Simulation summary

## Gd3GaO6 in #36
r2SCAN meta-GGA results
calculated band gap: 4.14 eV

## RbFeO2 in #33
r²SCAN+U results
highest magnetic moment on any atom: 3.67 Bohr magnetons
magnetization: 0.00 T
lowest energy among non-FM spin configurations, referenced to FM: -332.7 meV per magnetic atom
expt.: RbFeO2 (Pbca): ordered moment = 3.925 μB (for Fe, neutron powder diffraction)

## Ga2(NH2)F5 in #5
HSE06 hybrid DFT results
calculated band gap: 5.94 eV

## InSb2S4Cl in #12
r²SCAN+rVV10 results
E_f: -0.62 eV atom⁻¹